r²SCAN+rVV10 with HSE06 band edges gives BaTiF6(11-20) on a CuGaS2(101) substrate a ΔE_v (BaTiF6 relative to CuGaS2) of -5.52 eV and a ΔE_c (BaTiF6 relative to CuGaS2) of -1.06 eV.
HSE06+SOC gives the GaN/In0.125Al0.5Ga0.375N heterojunction, strained to GaN (10−10) a ΔE_c (In0.125Al0.5Ga0.375N relative to GaN) of 0.125 eV, a calculated E_g(GaN) of 3.22 eV and a calculated E_g(In0.125Al0.5Ga0.375N) of 3.47 eV.
r²SCAN+rVV10 gives an Ag(100)/ZrSi2(010) junction an ideal work of separation (W_sep) of 2.26 J m⁻², a shortest film–substrate distance of 2.50 Å and a contact potential difference of 0.0876 eV.
r²SCAN+rVV10 with HSE06 band edges gives the AuSn4(010)/ScN(100) interface (remark: this method failed a lab check: a barrier's change between two metals on one substrate) a Φ_Bn of 0.454 eV and a Φ_Bp of 0.470 eV.
HSE06+SOC gives the AlAs/AlAsP (68.75% P) heterojunction, strained to GaAs (001) a ΔE_c (AlAs0.3125P0.6875 relative to AlAs) of -0.313 eV, a ΔE_v (AlAs relative to AlAs0.3125P0.6875) of 0.223 eV, a calculated E_g(AlAs) of 1.97 eV and a calculated E_g(AlAs0.3125P0.6875) of 1.88 eV.
r²SCAN gives RuSi2 (Cmce) a G of 123 GPa and a tensile modulus of 306 GPa.
r²SCAN+rVV10 with HSE06 band edges gives R-3c PrAlO3(11-20) on F-43m CdS(110) (remark: 4f levels left out) a ΔE_v (PrAlO3 relative to CdS) of -1.75 eV and a ΔE_c (PrAlO3 relative to CdS) of 1.58 eV.
r²SCAN+rVV10 gives P63mc InN(0001)B on R-3m Sb2Te3(0001), fit 2 an ideal work of separation (W_sep) of 0.518 J m⁻², a shortest film–substrate distance of 2.97 Å and an interface dipole barrier of 0.805 eV.
r²SCAN+rVV10 gives NiAl(110) on Al-ended Ti2AlN(0001) (211 MAX structure) a separation work of 3.00 J m⁻², a work of adhesion W_ad (at most 2γ_metal) of 3.00 J m⁻², an equilibrium wetting angle θ_eq of 59.8 ° and an interfacial spacing d of 2.03 Å.
dielectric-dependent PBE0 gives a-Sr0.6Y0.4O1.2 on a GaN substrate (remark: a learned potential made the glass) a calculated band-gap energy of the gate insulator of 4.92 eV.
r²SCAN+rVV10 gives a Sm(0001)/Ba2PdF6(100) junction a shortest film–substrate distance of 2.17 Å and an interface dipole barrier of -0.904 eV.
r²SCAN+rVV10 predicts that a PtGe2(110)/Mo3Si(110) junction has an ideal work of separation (W_sep) of 4.01 J m⁻², a shortest film–substrate distance of 2.46 Å and a contact potential difference of 0.615 eV.
r²SCAN gives C54 TiSi2 (Fddd) an atomic volume of 14 A^3/atom. Experimentally, it has a volume of 14.14 Å³/atom (diffraction).
r²SCAN+rVV10 with HSE06 band edges gives SiS2(010) on a tetragonal BaTiO3(100) substrate a ΔE_v (SiS2 relative to BaTiO3) of -0.516 eV and a ΔE_c (SiS2 relative to BaTiO3) of 0.0762 eV.
r²SCAN predicts that the (201) surface of Ti4N (Cmmm) has an E_vac − E_F of 4.2 eV.
r²SCAN+rVV10 gives ordered Ta0.5Nb0.5Al3 (P4/mmm) a W_adh with MgO(001) (DFT, r²SCAN+rVV10) of 0.73 J m⁻² and an adhesion-to-cohesion ratio for contact with MgO(001) at the r²SCAN-rVV10 level of 0.16.
HSE06 with r²SCAN's spin-orbit shift gives a bilayer with ZrS2 on top of HfNI a calculated E_g(HfNI) of 1.37 eV and a calculated E_g(ZrS2) of 1.98 eV.
r²SCAN gives Zr5NbC3 (C2/m) a magnetic moment of 0.0 μ_B/atom.
r²SCAN+rVV10 predicts that ordered Ba3Sb0.5P1.5 (I-42d) has an atomic volume of 37 A^3/atom.
r²SCAN+rVV10 with HSE06 band edges predicts that RbH(100) on a RbCl(100) substrate has a ΔE_v (RbH relative to RbCl) of 3.11 eV and a ΔE_c (RbH relative to RbCl) of 0.719 eV.
r²SCAN+rVV10 with HSE06 band edges predicts that Im-3m Ta(110) on Pnma SrHfO3(010), fit 3 (remark: this method failed a lab check: a barrier's change between two metals on one substrate) has a Φ_Bn of 1.70 eV and a Φ_Bp of 4.04 eV.
r²SCAN+rVV10 gives a B13C2(01-12)/Sr2B2O5(100) junction a shortest film–substrate distance of 1.48 Å and an interface dipole barrier of 3.30 eV.
r²SCAN+rVV10 with HSE06 band edges gives SrN2O6(111) on a ZnF2(101) substrate a ΔE_v (SrN2O6 relative to ZnF2) of 0.744 eV and a ΔE_c (SrN2O6 relative to ZnF2) of 0.372 eV.
r²SCAN gives (Ba,Ti)O_x-inserted amorphous SiO2/HfO2 (inserted cations: 50% Ba, 50% Ti) (remark: a learned potential made the glass) a thickness increase of 2.79 Å and an energy relative to the crystalline oxide, normalised per cation of -0.958 eV.